Simulation summary

formula, symmetry, system, method, remark, result, experimental value
WRu2In, Fm-3m, -, PBEsol, -, average DOS within approximately ±0.2 eV of the Fermi level 1.190 states/eV per atom; avg. Fermi velocity vF 2.142 10⁵ m/s, -
tetragonal TaIr₂Al, "P4/mmm, #123", -, r2SCAN, -, average DOS within approximately ±0.2 eV of the Fermi level 0.396 states/eV per atom; avg. Fermi velocity vF 7.424 10⁵ m/s; GH 144.8 GPa; Hill Young's modulus EH 369.2 GPa; C11 489.6 GPa; C12 149.4 GPa, -
hexagonal ReAl₂, "P6₃/mmc, #194", -, LDA, -, average DOS within approximately ±0.2 eV of the Fermi level 0.329 states/eV per atom, -
MAX-phase Ti₂AlN, -, -, r2SCAN, -, average DOS within approximately ±0.2 eV of the Fermi level 0.451 states/eV per atom, -
2H-elemental silver, -, at 1.5 GPa, r2SCAN, -, average DOS within approximately ±0.2 eV of the Fermi level 0.264 states/eV per atom; avg. Fermi velocity vF 14.27 10⁵ m/s; intraband plasma frequency ωp (isotropic average) 9.328 eV; Drude plasma frequency for light polarized in the basal plane 9.353 eV; free-carrier plasma energy in the c direction 9.276 eV; ρ0λ averaged over transport directions 8.360 10⁻¹⁶ Ω m², "Ag (Fm-3m) at ambient pressure: plasma energy 9 eV, plasma energy 9.17 eV (Drude fit to measured dielectric function), plasma energy 8.81 eV"
cubic AgCuIn, "F-43m, #216", -, r2SCAN, -, average DOS within approximately ±0.2 eV of the Fermi level 0.368 states/eV per atom; avg. Fermi velocity vF 12.08 10⁵ m/s; GH 13.64 GPa; Hill Young's modulus EH 38.76 GPa; C11 100.7 GPa; C12 71.83 GPa, -
Al (aluminium), -, ε_biax = -1% in the (110) plane, r2SCAN, -, average DOS within approximately ±0.2 eV of the Fermi level 0.361 states/eV per atom; avg. Fermi velocity vF 15.01 10⁵ m/s; intraband plasma frequency ωp (isotropic average) 12.39 eV; ρ0λ averaged over transport directions 5.326 10⁻¹⁶ Ω m², "unstrained Al (Fm-3m): plasma energy 14.76 eV (Drude fit to measurements, epsilon infinity taken as 1), product of resistivity and mean free path 7.6 10⁻¹⁶ Ω m² (single crystal, by Fuchs' model, residual resistivity against thickness)"
tetragonal OsO₂ (osmium(IV) oxide), "P4₂/mnm, #136", "-4.5% biaxial strain parallel to (110), zero out-of-plane strain", r2SCAN, -, average DOS within approximately ±0.2 eV of the Fermi level 0.402 states/eV per atom; intraband plasma frequency ωp (isotropic average) 3.829 eV; ρ0λ averaged over transport directions 14.21 10⁻¹⁶ Ω m²; strain energy Es 133.4 meV per atom; mean biaxial stress (tension positive) -50.20 GPa, -
hexagonal close-packed zirconium, -, -, PBE, -, average DOS within approximately ±0.2 eV of the Fermi level 1.009 states/eV per atom; avg. Fermi velocity vF 3.361 10⁵ m/s; intraband plasma frequency ωp (isotropic average) 4.148 eV; Drude plasma frequency for light polarized in the basal plane 3.975 eV; free-carrier plasma energy in the c direction 4.473 eV; ρ0λ averaged over transport directions 12.70 10⁻¹⁶ Ω m², -
cubic rhenium(VI) oxide, -, at 10 GPa, PBE, -, average DOS within approximately ±0.2 eV of the Fermi level 0.206 states/eV per atom; avg. Fermi velocity vF 9.087 10⁵ m/s, -
tetragonal Cu₂RhPt, "I4/mmm, #139", cell parameters taken from Ru₂RhPt, PBEsol, -, average DOS within approximately ±0.2 eV of the Fermi level 1.494 states/eV per atom; avg. Fermi velocity vF 2.652 10⁵ m/s; intraband plasma frequency ωp (isotropic average) 5.169 eV; Drude plasma frequency for light polarized in the basal plane 5.483 eV; free-carrier plasma energy in the c direction 4.475 eV; ρ0λ averaged over transport directions 6.546 10⁻¹⁶ Ω m², -
CaPd2Si2, I4/mmm, on the lattice of CaPd2As2, r2SCAN, -, average DOS within approximately ±0.2 eV of the Fermi level 0.504 states/eV per atom, -
antiperovskite La₃InN, -, -, r2SCAN, -, average DOS within approximately ±0.2 eV of the Fermi level 0.430 states/eV per atom; GH 45.26 GPa; Hill Young's modulus EH 111.5 GPa; C11 133.6 GPa; C12 37.41 GPa; C44 43.47 GPa, -
D022 titanium trialuminide, -, -, PBE, -, average DOS within approximately ±0.2 eV of the Fermi level 0.443 states/eV per atom; avg. Fermi velocity vF 4.573 10⁵ m/s, -
cubic LiAu₂Al, "Fm-3m, #225", -, LDA (VWN), -, average DOS within approximately ±0.2 eV of the Fermi level 0.248 states/eV per atom; avg. Fermi velocity vF 12.87 10⁵ m/s, -
CsCl-type RhMg, Pm-3m, -, PBEsol, doubtful, average DOS within approximately ±0.2 eV of the Fermi level 0.617 states/eV per atom; avg. Fermi velocity vF 6.006 10⁵ m/s, -
HfNbN2, P-6m2, -, PBE, -, average DOS within approximately ±0.2 eV of the Fermi level 0.339 states/eV per atom; avg. Fermi velocity vF 4.647 10⁵ m/s, -
tetragonal TaW₂, "I4/mmm, #139", -, r2SCAN, -, average DOS within approximately ±0.2 eV of the Fermi level 0.366 states/eV per atom; avg. Fermi velocity vF 8.103 10⁵ m/s, -
L12 scandium trialuminide, "Pm-3m, #221", at 20 GPa, LAK, -, average DOS within approximately ±0.2 eV of the Fermi level 0.241 states/eV per atom; avg. Fermi velocity vF 9.379 10⁵ m/s, -
D022 vanadium trialuminide, -, ε_biax = +3% in the (001) plane, PBEsol, doubtful, average DOS within approximately ±0.2 eV of the Fermi level 0.232 states/eV per atom, -
tetragonal TiTa₂NbGe₄, "I-4m2, #119", -, r2SCAN, -, average DOS within approximately ±0.2 eV of the Fermi level 0.604 states/eV per atom, -
tetragonal TiTaWAl₅, "P4/mmm, #123", -, r2SCAN+SOC, -, average DOS within approximately ±0.2 eV of the Fermi level 0.435 states/eV per atom, -
AuIn2, Fm-3m, +3% biaxial strain in the (111) plane, r2SCAN, -, average DOS within approximately ±0.2 eV of the Fermi level 0.350 states/eV per atom; avg. Fermi velocity vF 11.49 10⁵ m/s; mean biaxial stress (tension positive) 3.248 GPa, -
tetragonal Zr₂NbCN₂, "I4mm, #107", -, SCAN, -, average DOS within approximately ±0.2 eV of the Fermi level 0.295 states/eV per atom, -